Simulation summary

DFT-LDA gives Nb3S5Se [P3m1] an electronic density of states near the Fermi level (within about 0.2 eV) of 0.959 states/eV per atom. LDA (VWN) gives rock-salt NbN (remark: doubtful) an electronic density of states near the Fermi level (within about 0.2 eV) of 0.453 states/eV per atom. DFT-LDA predicts that Cu3AsSe4 [P-43m] has an electronic density of states near the Fermi level (within about 0.2 eV) of 0.427 states/eV per atom. vdW-DF predicts that TaTiCo6 [I4mm] has an electronic density of states near the Fermi level (within about 0.2 eV) of 1.113 states/eV per atom, a spin polarisation of the electronic states near the Fermi level of -51.29 % and a largest single-site spin moment (m_max) of 1.237 μB. GGA-PBEsol gives AuMn5 [P-62m, #189] an electronic density of states near the Fermi level (within about 0.2 eV) of 1.208 states/eV per atom, a spin polarisation of the electronic states near the Fermi level of -4.86 %, a Hill-averaged shear modulus G_H of 123.2 GPa, a Hill-averaged Young's modulus of 319.4 GPa, an elastic tensor component C11 of 412.2 GPa and an elastic tensor component C12 of 211.9 GPa. DFT-LDA predicts that Au2PtAl3 [P4/mmm, #123] has an electronic density of states near the Fermi level (within about 0.2 eV) of 0.272 states/eV per atom. WC gives Hf3MgN [Pm-3m, #221] an electronic density of states near the Fermi level (within about 0.2 eV) of 0.558 states/eV per atom, a Hill-averaged shear modulus G_H of 70.50 GPa, a Hill-averaged Young's modulus of 182.5 GPa, an elastic tensor component C11 of 250.1 GPa, an elastic tensor component C12 of 96.58 GPa and an elastic tensor component C44 of 66.59 GPa. GGA-PBEsol predicts that MnTiSb [P4/nmm, #129] (strained +2.25% in shear between [001] and [100]) has an electronic density of states near the Fermi level (within about 0.2 eV) of 0.579 states/eV per atom, a strain energy of 0.643 meV per atom and a shear stress component of 0.523 GPa. GGA-PBEsol gives La3Fe2O3P2 [I4/mmm] (+4.5% shear strain between [100] and [001]) an electronic density of states near the Fermi level (within about 0.2 eV) of 0.382 states/eV per atom, a strain energy of 5.701 meV per atom and a shear stress component of 2.783 GPa. HSE predicts that Al2MoTi3 [P4/mmm, #123] has an electronic density of states near the Fermi level (within about 0.2 eV) of 0.327 states/eV per atom. GGA-PBEsol gives PdPt2Co [P4/mmm, #123] an electronic density of states near the Fermi level (within about 0.2 eV) of 1.095 states/eV per atom, a mean magnitude of the group velocity on the Fermi surface of 3.796 10⁵ m/s, a spin polarisation of the electronic states near the Fermi level of -24.70 %, a Hill-averaged shear modulus G_H of 102.1 GPa, a Hill-averaged Young's modulus of 269.5 GPa and an elastic tensor component C11 of 435.4 GPa. HSEsol predicts that Ga6NiSr [P4/mmm, #123] has an electronic density of states near the Fermi level (within about 0.2 eV) of 0.219 states/eV per atom. rSCAN predicts that SnCo2Hf [Fm-3m, #225] (cell parameters taken from TiCo2Sn) has an electronic density of states near the Fermi level (within about 0.2 eV) of 0.174 states/eV per atom, a mean magnitude of the group velocity on the Fermi surface of 5.509 10⁵ m/s, a spin polarisation of the electronic states near the Fermi level of 99.97 % and a largest single-site spin moment (m_max) of 1.133 μB. r²SCAN gives W2C [P-31m, #162] ((11-20) biaxial strain, ε = +2%) an electronic density of states near the Fermi level (within about 0.2 eV) of 0.571 states/eV per atom, a strain energy of 18.41 meV per atom and a mean biaxial stress (tension positive) of 11.41 GPa. r²SCAN predicts that CuAg8 [P-3m1, #164] has an electronic density of states near the Fermi level (within about 0.2 eV) of 0.260 states/eV per atom. GGA-PBEsol gives Co5Zr [F-43m, #216] an electronic density of states near the Fermi level (within about 0.2 eV) of 1.274 states/eV per atom, a spin polarisation of the electronic states near the Fermi level of -71.15 %, a Hill-averaged shear modulus G_H of 82.56 GPa, a Hill-averaged Young's modulus of 218.8 GPa, an elastic tensor component C11 of 304.4 GPa and an elastic tensor component C12 of 160.5 GPa. GGA-PBEsol gives monoclinic BiBaO3 [C2/m, #12] an electronic density of states near the Fermi level (within about 0.2 eV) of 0.054 states/eV per atom. GGA-PBEsol gives Ti2GeN [P63/mmc, #194] (strained +6.75% in shear between [0001] and [1-100]) an electronic density of states near the Fermi level (within about 0.2 eV) of 0.520 states/eV per atom, a strain energy of 23.43 meV per atom and a shear stress component of 8.885 GPa. r2SCAN+rVV10 predicts that Al4Cu5Co [P3m1, #156] has an electronic density of states near the Fermi level (within about 0.2 eV) of 0.376 states/eV per atom, a spin polarisation of the electronic states near the Fermi level of -23.95 % and a largest single-site spin moment (m_max) of 2.043 μB. HSE03+SOC gives In2Ni4Au3 [C2/m, #12] ((001) biaxial strain, ε = -1%) an electronic density of states near the Fermi level (within about 0.2 eV) of 0.318 states/eV per atom. BEEF-vdW predicts that Sr2Pd3ZnGe4 [P-4m2] (-0.5% uniaxial strain along [001]) has an electronic density of states near the Fermi level (within about 0.2 eV) of 0.447 states/eV per atom. HSE predicts that TiTaMoCo [F-43m] has an electronic density of states near the Fermi level (within about 0.2 eV) of 0.302 states/eV per atom, a mean magnitude of the group velocity on the Fermi surface of 3.233 10⁵ m/s, a Hill-averaged shear modulus G_H of 109.7 GPa, a Hill-averaged Young's modulus of 281.4 GPa, an elastic tensor component C11 of 423.0 GPa and an elastic tensor component C12 of 112.7 GPa. mBEEF gives W5HfTa4 [P4/mmm, #123] an electronic density of states near the Fermi level (within about 0.2 eV) of 0.813 states/eV per atom. r²SCAN gives NbMnO3 [R-3c, #167] (without spin polarization) an electronic density of states near the Fermi level (within about 0.2 eV) of 1.315 states/eV per atom and an energy relative to the FM-initialized state of 3883 meV per Mn atom. rVV10 predicts that IrBa2O4 [I4/mmm, #139] ((100) biaxial strain, ε = +0.8%) has an electronic density of states near the Fermi level (within about 0.2 eV) of 0.536 states/eV per atom. r²SCAN predicts that Pb5Ge2Sn3 [Imm2, #44] ((010) biaxial strain, ε = +2%) has an electronic density of states near the Fermi level (within about 0.2 eV) of 0.214 states/eV per atom, a strain energy of 5.454 meV per atom and a mean biaxial stress (tension positive) of 1.186 GPa. r²SCAN predicts that tetra-auricupride (CuAu) (biaxially strained by -4.5% in the (100) plane, cell otherwise fixed) has an electronic density of states near the Fermi level (within about 0.2 eV) of 0.265 states/eV per atom, a mean magnitude of the group velocity on the Fermi surface of 11.92 10⁵ m/s, a strain energy of 71.66 meV per atom and a mean biaxial stress (tension positive) of -19.49 GPa. LAK predicts that Ca2FeMoO6 [Fm-3m] has an electronic density of states near the Fermi level (within about 0.2 eV) of 0.477 states/eV per atom, a spin polarisation of the electronic states near the Fermi level of -33.47 % and a largest single-site spin moment (m_max) of 1.722 μB. Experimentally, Ca2FeMoO6 (P21/c) has an ordered moment of 4 μB (for Fe, neutron diffraction). r²SCAN predicts that InGa2AgSc4 [R-3m, #166] (under 4 GPa) has an electronic density of states near the Fermi level (within about 0.2 eV) of 0.712 states/eV per atom. r²SCAN predicts that NiCoP [P4/nmm, #129] (remark: doubtful: the average over energy may be far from the value at the Fermi level itself, and can even change the other way) has an electronic density of states near the Fermi level (within about 0.2 eV) of 0.167 states/eV per atom. PBEsol+SOC predicts that MnAl [Pm-3m] (+1.5% uniaxial strain along [111], other dimensions held) has an electronic density of states near the Fermi level (within about 0.2 eV) of 1.058 states/eV per atom, a largest single-site spin moment (m_max) of 1.860 μB and a maximum magnitude of the site-projected orbital moment of 0.040 μB. Experimentally, unstrained MnAl (τ, P4/mmm) has an ordered moment of 1.94 μB (for Mn). GGA-PBEsol predicts that CaCd [Fd-3m] has an electronic density of states near the Fermi level (within about 0.2 eV) of 0.166 states/eV per atom, a mean magnitude of the group velocity on the Fermi surface of 5.015 10⁵ m/s and a relative total energy (Pnma phase taken as zero) of 55.43 meV per atom.